DFT results

CsBe6Si9P15 (space group Cm) / HSE06 / calculated band-gap energy: 0.84 eV
Bi$_2$BaS$_4$ (space group R$\bar{3}$m) / r²SCAN+rVV10 / volume: 27.8 Å3/atom
LuIrIn (space group P-62m) / r²SCAN / G-modulus: 36 GPa / E-modulus: 99 GPa
Cu2Al2Ge (space group P-3m1), (10-11) surface / r²SCAN (remark: perhaps lowered by a distortion) / surface energy σ: 0.62 J/m²
UPbO$_4$ (space group Pbcm), (100) surface plane / r²SCAN / surface energy σ: 0.29 J/m²
cubic Y$_2$O$_3$ (space group Ia$\bar{3}$) / HSE06 / calculated direct gap E$_g$^dir: 5.72 eV / crystallographic density D$_x$: 5.05 g/cm^3; vs experiment: band gap = 5.5 eV (bixbyite), density = 5.03 g/cm³ (cubic, theoretical density)
Ir$_4$BaSb$_{12}$ (space group Im$\bar{3}$), (310) surface plane / r²SCAN / surface energy σ: 0.77 J/m²
SnOs$_4$Ti$_2$Si (space group P4/mmm) / r²SCAN / crystallographic density D$_x$: 14.32 g/cm^3 / E$_{hull}$ (compound itself excluded from the hull): 73 meV/atom / cohesive energy of the solid: 6.70 eV atom⁻¹ / electronic density of states at the Fermi level N(E$_F$): 0.01 per eV per atom
CrTm$_2$O$_6$ (space group C2/c) / r²SCAN / crystallographic density D$_x$: 7.67 g/cm^3 / E$_{hull}$ (compound itself excluded from the hull): 17 meV/atom
SnZn$_{14}$Cd$_7$Mg$_{13}$Se$_{35}$ (space group P1), (01$\bar{2}$) surface plane / r²SCAN / surface energy σ: 0.45 J/m²
Os$_2$Ni$_{37}$O$_{40}$ (space group P$\bar{1}$) / r²SCAN+U / volume: 9.3 Å3/atom
Hg4Hf5N4 (space group R-3m) / r²SCAN / E$_f$: -1.04 eV atom⁻¹
TiSb$_2$ (space group C2/m) / GGA-PBEsol / magnetic moment: 0.00 μB per atom
Mg$_3$BSb$_3$ (space group P6$_3$/m), (11$\bar{2}$0) surface plane / r²SCAN+rVV10 / surface energy σ: 0.39 J/m²
Mo$_4$TaTi (space group P4/mmm), (103) surface plane / r²SCAN / surface energy σ: 2.83 J/m²
AlBiS$_2$ (space group P2/c), (11$\bar{1}$) surface plane / r²SCAN / surface energy σ: 0.34 J/m²
Mn$_6$Ge (space group P$\bar{1}$) / r²SCAN / E$_f$: -0.05 eV atom⁻¹
Mg$_3$Zn$_5$Mo$_8$O$_{33}$ (space group Pm) / derived from HSE06, and from the study of self-trapping (r²SCAN, with the carrier's self-interaction removed), with any spin-orbit correction / calculated E$_g$ (incl. any SOC shift) − STH level depth: 2.32 eV
CdGeS$_2$O$_8$ (space group C2/m) / r²SCAN / crystallographic density D$_x$: 3.90 g/cm^3 / E$_{hull}$ (compound itself excluded from the hull): 116 meV/atom / cohesive energy of the solid: 4.18 eV atom⁻¹
InBiLa$_2$N$_2$ (space group R3m) / HSE06 / calculated band-gap energy: 0.89 eV
SnOs$_4$Hf$_2$Si (space group P4/mmm) / r²SCAN / K$_0$: 255 GPa
CsLaRu4As4 (space group Cmmm) / r²SCAN / magnetic moment: 0.00 μB per atom
Al$_{16}$Pd$_7$Sc$_6$ (space group Fm$\bar{3}$m) / r²SCAN / G-modulus: 69 GPa / E-modulus: 175 GPa
Al$_5$Lu$_2$GdO$_{12}$ (space group I$\bar{4}$2d) / r²SCAN+rVV10 / crystallographic density D$_x$: 6.51 g/cm^3 / E$_{hull}$ (compound itself excluded from the hull): 4 meV/atom / cohesive energy of the solid: 6.92 eV atom⁻¹
brannerite-type V$_2$CuO$_6$ (space group C2/m) / r²SCAN+U+rVV10 / largest atom-resolved magnetic moment: 0.72 μ_B / magnetisation μ$_{0M}$: 0.00 T / FM stabilisation energy against the most favourable competing order: -5 meV per magnetic atom; vs experiment: V2CuO6 (P-1): ordered moment = 0.72 μB (for Cu, assuming one of two possible magnetic structures, extrapolated to 0 K, by neutron diffraction, on a powder)
Hf$_2$CeN$_4$ (space group Cmcm) / r²SCAN / crystallographic density D$_x$: 10.19 g/cm^3 / E$_{hull}$ (compound itself excluded from the hull): 5 meV/atom / cohesive energy of the solid: 6.95 eV atom⁻¹ / electronic density of states at the Fermi level N(E$_F$): 0.01 per eV per atom
InCuSiS$_4$ (space group I$\bar{4}$) / r²SCAN+rVV10 / volume: 20.6 Å3/atom
IrOsTiMg (space group F$\bar{4}$3m), (210) surface plane / r²SCAN / surface energy σ: 2.57 J/m²
Os$_2$ThP$_2$ (space group Pnma) / r²SCAN+rVV10 / E$_f$: -0.91 eV atom⁻¹
Fe$_5$Ti$_4$Sb$_4$ (space group P$\bar{4}$3m) / r²SCAN / E$_f$: -0.28 eV atom⁻¹
TaTiTe$_4$ (space group P2/m) / r²SCAN+D4 / volume: 27.9 Å3/atom
Y6Pd16In7 (space group Fm-3m), (110) surface / r²SCAN / surface energy σ: 1.17 J/m²